Simulation summary

Y2NiPt3Al2 [P3m1, #156]
functional: r2SCAN
R at λ = 450 nm: 45 %
R at λ = 550 nm: 51 %
R at λ = 633 nm: 59 %
R at λ = 650 nm: 60 %

TeO3 [P6_322, #182]
functional: HSE06
calculated energy gap: 1.88 eV
experiment: TeO3 (R-3c): band gap 3.1 eV (reanalysis of a published diffuse reflectance spectrum)